First-principles data

With r2SCANh, we obtain for Hf<sub>2</sub>ZrO<sub>6</sub> in Cm, monoclinic a calculated smallest direct gap of 5.567 eV.

With r2SCAN+D3(BJ), we obtain for NaLiIn2Te4 in I-4 an energy of formation of -0.73 eV/atom.

With AM05, we obtain for Ni<sub>4</sub>CaSiP<sub>2</sub> in P4/mmm, tetragonal a volume of 13.1 Å³/atom.

Calculations on MgCsAs in C2/m, monoclinic with GGA-PBEsol (remark: doubtful) yield a mean electronic relative permittivity of 7.085 and a long-wavelength refractive index (mean over directions) of 2.662.

Calculations on C3H12GaN in R3m with vdW-DF2 (remark: without LO-TO splitting) yield a top optical phonon of 3047 cm-1.

Calculations on In<sub>5</sub>AgS<sub>4</sub>Se<sub>4</sub> in P-42m, tetragonal with GGA-PBEsol (remark: doubtful: the gap is so narrow that the bands may be inverted) yield a mean electron mass of 0.10 m_e.

Calculations on In<sub>3</sub>Nb in I4/mmm, tetragonal with HSE yield a lowest optical phonon at the zone centre (negative if imaginary) of 89.21 cm⁻¹.

With SevenNet-0 (machine-learned potential), we obtain for Sn3PO4F3 in R3 a volume of 18.9 Å³/atom. When it is measured, the volume is 17.34 Å³/atom (diffraction).

With r²SCAN, we obtain for AlMg<sub>2</sub>AgS<sub>4</sub> in I-42m, tetragonal a hole mass (harmonic mean over directions) of 1.762 m_e.

Calculations on SnNi<sub>8</sub> in I4/mmm, tetragonal (-1.5% biaxial strain in the (001) plane) with HSE03 yield a calculated band gap of 0.00 eV.

Calculations on Au<sub>2</sub>Y<sub>3</sub> in Cmmm, orthorhombic with r²SCAN yield an energy of formation of -0.72 eV/atom.

Calculations on Mg2ZrGeN4 in Pmn21 with PET-OMat-S (machine-learned potential) (remark: without LO-TO splitting) yield a top optical phonon of 720 cm-1.

Calculations on Ta2RuN in P-6m2 with MS-PBEl yield an energy of formation of -0.39 eV/atom.

With LDA, we obtain for Zn<sub>2</sub>TiSi in P4/mmm, tetragonal (+2% biaxial strain in the (001) plane, other dimensions held) a lowest optical phonon at the zone centre (negative if imaginary) of 150.5 cm⁻¹.

With r²SCAN, we obtain for BiMgBaF in P4/nmm, tetragonal (+2% biaxial strain in the (001) plane) a calculated band gap of 1.37 eV. Experiment gives unstrained BiMgBaF (LaOAgS-type (1111) tetragonal, P4/nmm) a band gap of 0.9 eV (powder, diffuse reflectance).

Calculations on β-cristobalite SiO2 in I-42d (+1.5% biaxial strain in the (100) plane) with r²SCAN yield a lattice constant c of 7.435 Å, a density of 2.137 g/cm³, a mean distance to the nearest neighbour of 1.613 Å, a shortest distance from Si to its first shell of neighbours of 1.612 Å and a longest distance from Si to its first shell of neighbours of 1.615 Å. When unstrained SiO2 (phase not stated) is measured, the density is 2.65 g/cm³ (crystalline). When unstrained SiO2 (β-cristobalite, I-42d) is measured, a = 5.07, c = 7.17 Å.

With GGA-PBEsol, we obtain for NiNbAl2 in P4/mmm a bulk modulus of 159 GPa.

With r²SCAN, we obtain for RbCs<sub>2</sub>PF<sub>6</sub> in Fm-3m, cubic a hole mass (harmonic mean over directions) of 1.761 m_e.

With r²SCAN, we obtain for AlHfSr<sub>2</sub>O<sub>6</sub> in Fm-3m, cubic a density of 6.410 g/cm³, a mean distance to the nearest neighbour of 2.091 Å, a lattice constant a of 7.905 Å and a mean distance from the Hf site to its 6 nearest neighbours of 2.058 Å.

Calculations on VYO<sub>4</sub> in P2/c, monoclinic with HSE yield a calculated smallest direct gap of 3.837 eV. When VYO4 (I41/amd) is measured, the optical gap is 3.78 eV (at an unstated temperature, by optical absorption, on a single crystal).

Calculations on Ge<sub>2</sub>Si in Imm2, orthorhombic (-4.5% uniaxial strain along [001]) with Tersoff (force field) yield a volume of 21.3 Å³/atom.

Calculations on Rb<sub>2</sub>CsAsF<sub>6</sub> in R3, rhombohedral with CAM-B3LYP yield a volume of 21.2 Å³/atom.

Calculations on PbPtMg<sub>2</sub>Sr in I4mm, tetragonal with r²SCAN (remark: doubtful: two programs disagree under PBEsol) yield a lattice constant a of 4.553 Å and a lattice constant c of 12.19 Å.

With HSE, we obtain for γ-CuBr a calculated band gap of 2.16 eV. Measurements on it find a band gap of 3.08 eV.